Calculated properties

Q: What does PBE0 give for Al4AsSb3 (space group No. 8) ((010)-plane biaxial strain: -1.5%)?
A: The calculated band gap is 1.93 eV.

Q: What does PBE+D3(BJ) give for zinc-blende beryllium sulphide ([001] axis strained uniaxially by -2%)?
A: The hole effective mass (harmonic mean over directions) is 0.451 m₀.

Task: estimate the r²SCAN+D3(BJ) result for CuAlTi2O6 (space group No. 146).
Answer: E_f -2.84 eV per atom

Q: What does PET-MAD-S 1.6 (machine-learned potential) give for Li2SrTa2Se7 (space group No. 139)?
A: The minimum optical phonon frequency ω_min at the Γ point (imaginary modes negative) is -85.41 cm-1.

Q: What does DFT-r2SCAN give for CsSb2 (space group No. 227)?
A: The mean atomic volume is 35.4 Å^3/atom.

Task: estimate the SevenNet-l3i5 (machine-learned potential) result for MoRe (space group R-3m).
Answer: mean atomic volume 15.6 Å^3/atom

Task: estimate the SevenNet-l3i5 (machine-learned potential) result for BaSr3Al2Nb2O12 (space group No. 107).
Answer: E_f -2.88 eV per atom

Q: What does PET-MAD-S 1.6 (machine-learned potential) give for SiGe (space group No. 156)?
A: The second-order elastic constant C44 is 41.12 GPa, the VRH Poisson's ratio is 0.241, the estimated Vickers hardness (empirical correlation) is 7.483 GPa, the polycrystalline longitudinal sound velocity is 6.098 km s⁻¹, the transverse elastic wave velocity in the polycrystal is 3.561 km s⁻¹ and the elastic Debye temperature θ_D is 423.5 K.

Q: What does DFT-PBEsol give for a two-dimensional structure of ReSSe?
A: The mean nearest-neighbor separation is 2.433 Å, the distance between the outermost atomic planes is 3.441 Å, the cell parameter a is 3.071 Å and the mean distance between the rhenium site and the 6 closest atoms is 2.474 Å.

Task: estimate the non-SCC DFTB (tight binding) result for silicon dioxide (space group No. 180) ((10-10)-plane biaxial strain: -2.4%).
Answer: strain energy per atom 10.24 meV atom⁻¹ and mean biaxial stress (tension positive) -5.263 GPa

Q: What does DFT-PBE give for PbTi2SnO6 (space group No. 123)?
A: The E_f is -2.26 eV per atom.

Task: estimate the DFT-PBEsol result for MgTa2O6 (space group P42/mnm).
Answer: CBM effective mass 1.65 m₀

Task: estimate the DFT-PBE result for W5MoN6 (space group No. 187) (at a pressure of 20 GPa).
Answer: mean atomic volume 9.9 Å^3/atom

Q: What does revPBE give for cubic Laves phase LuAl2 (space group No. 227) ((001)-plane biaxial strain: -0.75%)?
A: The calculated band gap is 0.00 eV.
In experiments on unstrained LuAl2 (C15 (Cu2Mg type), Fd-3m), the band gap is 0 eV (a metal, no gap).

Task: estimate the WC result for Bi2SbTe3 (space group No. 164).
Answer: calculated band gap 0.00 eV

Q: What does rSCAN give for wurtzite AlN (space group P63mc)?
A: The mean atomic volume is 10.4 Å^3/atom.
Measurements on AlN (P63mc) find a volume of 10.43 Å³/atom (diffraction).

Q: What does DFT-PBEsol give for a two-dimensional structure of Hf2S2SeTe (under an in-plane biaxial strain of +1.2%)?
A: The mean nearest-neighbor separation is 2.609 Å, the distance between the outermost atomic planes is 3.228 Å, the shortest S nearest-neighbour distance is 2.519 Å and the first-shell S bond distance (max.) is 2.542 Å.

Q: What does MACE-MPA-0 (machine-learned potential) give for MoSi4C5 (space group No. 156)?
A: The minimum optical phonon frequency ω_min at the Γ point (imaginary modes negative) is 99.20 cm-1.

Task: estimate the vdW-DF2 result for TaNbC2 (space group No. 187) (cell parameters taken from TaNbN2).
Answer: DOS within ~0.2 eV of E_F 0.771 states/eV per atom

Task: estimate the Stillinger-Weber (force field) result for Cd4S2SeTe (space group No. 160) ((0001)-plane biaxial strain: +1%).
Answer: mean atomic volume 28.0 Å^3/atom

Q: What does HSEsol give for Be3CoO4 (space group Amm2) (remark: not the ground state)?
A: The net magnetization is 0.38 μ_B/atom.

Q: What does DFT-PBEsol give for a two-dimensional structure of bismuth(III) telluride (uniaxial Δa/a_0 = +3%, with a the shortest lattice vector)?
A: The mean nearest-neighbor separation is 3.078 Å, the distance between the outermost atomic planes is 7.416 Å, the shortest Te nearest-neighbour distance is 3.039 Å, the first-shell Te bond distance (max.) is 3.240 Å and the in-plane strain perpendicular to the loading direction is -0.805 %.

Q: What does DFT-r2SCAN give for lead metastannate (space group No. 99) (remark: doubtful: it includes the strain energy of another functional's geometry)?
A: The E_f is -1.57 eV per atom.

Q: What does DFT (LDA) give for a two-dimensional structure of ZrSnS4?
A: The electron affinity (EA) is 6.50 eV.